First-principles data

Sb2AsS2 in No. 12 | rev-vdW-DF2 | cell volume per atom 24.4 Å^3/atom [lab value: volume 24.04 Å³/atom (diffraction)]
ThNi2H6 in No. 191 | DFT-r2SCAN | cell volume per atom 8.0 Å^3/atom
ScCoSi in No. 62 | DFT-r2SCAN | cell volume per atom 14.5 Å^3/atom
CaCrF6 in No. 148 | r2SCAN+U | cell volume per atom 14.3 Å^3/atom [lab value: volume 14.54 Å³/atom (diffraction)]